Calculated properties

monoclinic Ti3Nb2Cr2 (C2/m) / HSE06 / volume 15.5 Å³ per atom
hexagonal FePdS2 (P-6m2), at 8 GPa / PET-OMat-S (machine-learned potential) / volume 14.5 Å³ per atom
tetragonal Ir4CoAl5 (P4/mmm), -1.2% biaxial strain in the (001) plane / PBEsol / volume 12.8 Å³ per atom
monoclinic Ba5BiAsO2 (Cm) / r²SCAN / volume 33.1 Å³ per atom
trigonal Mg2Cd2SSe3 (P3m1) / MS1 / volume 27.0 Å³ per atom
monoclinic Ta5Al (C2/m), at 9 GPa / MACE-MPA-0 (machine-learned potential) / volume 17.0 Å³ per atom
cubic VCo (Pm-3m), +3% uniaxial strain along [111] / r²SCAN / volume 12.2 Å³ per atom
BaSrSb2O6 (Cm) / r²SCAN / volume 14.8 Å³ per atom
cubic AsTe (Fm-3m) / LDA / volume 25.4 Å³ per atom
hexagonal MoO3 (P6/mmm) / PBEsol+SOC / volume 10.5 Å³ per atom [lab value: MoO3 (Pnma): volume 12.69 Å³/atom (diffraction)]
trigonal Sr3Al3Si2NbO14 (P321) / CHGNet 0.3.0+D3(BJ) (machine-learned potential) / volume 12.9 Å³ per atom
orthorhombic Li2CaPH (Cmcm) / SevenNet-0 (machine-learned potential) / volume 15.5 Å³ per atom
romarchite (SnO) / LDA / volume 16.7 Å³ per atom [lab value: volume 17.46 Å³/atom (diffraction)]
Mo6SnGa (P4/mmm) / r2SCAN+rVV10+SOC / volume 15.8 Å³ per atom
cubic TiTcPdAl (F-43m) / PET-OMat-S (machine-learned potential) / volume 14.6 Å³ per atom
orthorhombic BeHg4Se3Te2 (Imm2) / SevenNet-l3i5 (machine-learned potential) / volume 30.1 Å³ per atom
tetragonal Pb2SnSTe2 (I4/mmm), at 1.5 GPa / r²SCAN / volume 30.8 Å³ per atom
trigonal PbHg2SeTe2 (P3m1) / r²SCAN / volume 36.8 Å³ per atom
orthorhombic Cd4Zn4Se7Te (Pmm2) / Stillinger-Weber (force field) / volume 25.8 Å³ per atom
Ta3Mn2Ag (P4/mmm) / PBEsol / volume 15.0 Å³ per atom
triclinic C12H4I4O2S4 (P-1), +1% biaxial strain in the (100) plane / rVV10 / volume 16.9 Å³ per atom [lab value: unstrained C12H4I4O2S4 (P-1): volume 17.76 Å³/atom (300 K, diffraction)]
monoclinic Cd3Zn3S2Se4 (Pm) / PBEsol / volume 24.1 Å³ per atom
NiAs-type AlAs (P6_3/mmc), -2% biaxial strain in the (0001) plane / mBEEF / volume 17.4 Å³ per atom [lab value: unstrained AlAs (F-43m): volume 22.67 Å³/atom (diffraction)]
trigonal KMnVF6 (P312), -2% biaxial strain in the (0001) plane / CHGNet 0.3.0 (machine-learned potential) / volume 16.7 Å³ per atom
Pt2ZnIn2 (P-3m1), at 8 GPa / r²SCAN / volume 17.6 Å³ per atom
orthorhombic Y2PbSi (Amm2) / MS1 / volume 25.4 Å³ per atom
tetragonal AgPtAu6 (I4/mmm), +1.5% biaxial strain in the (110) plane / PET-OMat-S (machine-learned potential) / volume 17.7 Å³ per atom
Nb (Cccm) / GFN1-xTB (tight binding) (remark: doubtful: it relaxed to a cell whose proportions differ from the given one's by over 8%) / volume 19.8 Å³ per atom [lab value: Nb (Im-3m): volume 18.56 Å³/atom (diffraction)]
tetragonal Nb3Au2 (I4/mmm) / MS-B86bl / volume 17.4 Å³ per atom [lab value: volume 17.34 Å³/atom (diffraction)]
Pb3MgSnSe5 (R-3m), R-3m order with 0% unlike pairs / r²SCAN / volume 27.2 Å³ per atom
anti-La2O3-type Mg3N2 / SOGGA / volume 11.5 Å³ per atom
trigonal BeCd5O6 (P3m1) / r²SCAN / volume 14.9 Å³ per atom